r²SCAN run on InS (indium monosulfide) [R3m] finished: calculated band-gap energy = 1.1 eV [measured: InS (β, orthorhombic, Pnnm): band gap 2.07 eV (indirect)]
r²SCAN run on Sc3NCl3 [I4132] finished: volumetric mass density = 3.50 g/cm3, energy above the lowest-energy combination of other phases = 86 meV atom⁻¹, cohesive energy = 4.97 eV/atom, DOS at EF = 0.61 per eV per atom
r²SCAN+rVV10, with independent particles run on Pt1 W1 [Pmma] finished: Im(ñ) of the film at 248 nm = 3.39, thin-film refractive index (n) at λ = 248 nm = 2.35
r²SCAN run on orthorhombic cadmium diphosphide finished: volumetric mass density = 4.13 g/cm3, energy above the lowest-energy combination of other phases = -45 meV atom⁻¹, cohesive energy = 2.82 eV/atom [measured: density 4.19 g/cm³ (α, single crystal, directly measured density)]
phonons alone in PBEsol, with the spins held in order, at 300 K run on Co6 Ge1 Mn5 [Immm] finished: resistivity due to electron-phonon scattering at 300 K = 31.13 uOhm cm
r²SCAN run on As1 Ga1 Ge2 Si2(104) surface [P2_12_12_1] finished: E_surf = 1.0 J m-2
r²SCAN run on Sc6 Se8 Y1 [Immm] finished: reflectance contrast between polarisations at 633 nm = 1 points, ⟨ε2^inter⟩ (λ = 800–2500 nm) = 4.4, spectrally averaged (700–1350 nm) volume-normalised absorption of a small nanosphere in water = 29.5 μm² per μm³, spectrally averaged (400–700 nm) volume-normalised absorption of a small nanosphere in water = 10.4 μm² per μm³
HSE06+D3 run on K1 Nb1 O5 Ti1 [Pnma] finished: calculated band-gap energy = 4.6 eV [measured: band gap 3.6 eV (powder)]
HSE run on CsIO3 (cesium iodate) [R3m] finished: calculated band-gap energy = 4.1 eV [measured: band gap 4.2 eV (powder)]
r²SCAN+rVV10 run on Cd1 Cs2 Se4 Si1 [Fddd] finished: total magnetic moment per atom = 0.0 Bohr magnetons per atom
r²SCAN run on Sc2HfTi6 [P6/mmm] finished: volumetric mass density = 5.33 g/cm3, energy above the lowest-energy combination of other phases = 38 meV atom⁻¹, cohesive energy = 4.69 eV/atom, DOS at EF = 0.66 per eV per atom
G₀W₀@r²SCAN run on Pt1 S1 Se1 [F-43m], start: r²SCAN, carriers: electrons finished: smallest principal electron effective mass (G₀W₀) = 0.36 m_0, G₀W₀ conduction-band effective mass in the heavy-mass direction = 0.36 m_0, assured m*_DOS,e (G₀W₀) = 0.77 m_0, G0W0 Fermi surface complexity factor for electrons = 3.1, assured G₀W₀ conduction-band complexity factor = 3.1
r²SCAN run on C2 Re1 Sc1 [P6_3/mmc] finished: a-axis plasma frequency = 2.38 eV, plasma frequency along the b axis = 2.38 eV, plasma energy along the c direction = 0.28 eV
a search for other structures (r²SCAN+U, from learned potentials' guesses) run on B2 O5 Ti1 [R3m] finished: energy of the lowest competing structure found in a search relative to this crystal = -92 meV atom⁻¹
r²SCAN+rVV10 run on TiWO4 [C2/m], (20-1) surface finished: WF = 4.8 eV
PBEsol, with the gap widened to HSE06's run on Mo2 S4 Se2 W1 [Cmcm] finished: ε∞ (scissor-corrected to the HSE06 gap) = 11.7, static permittivity εs (HSE06-corrected band gap) = 11.9